First-principles data

PBEsol run on marcasite-type RuAs2 in Pnnm, uniaxial [001] strain of +3% finished: volume = 17 Å³ per atom [measured: unstrained RuAs2 (Pnnm): volume 16.61 Å³/atom (diffraction)]
r2SCAN run on RbKSc2S4 in P-6m2 finished: volume = 24 Å³ per atom